Formula  Space group  Method  Shear modulus [GPa]  Young's modulus [GPa]  experiment
MgIn2N2  R-3m  r2SCAN  64  161  -
CaHf7C4N4  R3m  LDA  195  465  -
Cd2ScIn5O10F2  I212121  r²SCAN+rVV10  53  142  -
Ti2Cr7FeAs6S2  P-1  PBEsol  92  227  -
AcSe2  P21/c  r²SCAN+rVV10  34  87  -
SrBi2O4  C2/m  r²SCAN+rVV10  21  51  -
Sc5SiSe5  C2/m  r²SCAN+rVV10  52  126  -
Sc35Al12N25  C2/m  r2SCAN  106  255  -
LuOs2SiC  Cmcm  r2SCAN  87  232  -
ZnS  R3m  r2SCAN  36  93  ZnS (F-43m): shear modulus 31.5 GPa (295 K, Voigt-Reuss-Hill average of measured elastic constants), Young's modulus 73.8 GPa (multispectral grade, hot isostatically pressed)
Zr2Tc2C3  C2/m  r2SCAN  134  338  -
Ni2Pd4Pt3  I4/mmm  r2SCAN  77  205  -
Sc6Os6InGa16  Fm-3m  r2SCAN  66  169  -
Pt4Pb  P4/m  PBEsol  43  121  -
ordered InAs0.25P0.75  P63mc  r²SCAN+rVV10  32  83  -
NbNi2Pd  I4/mmm  r²SCAN+rVV10  90  240  -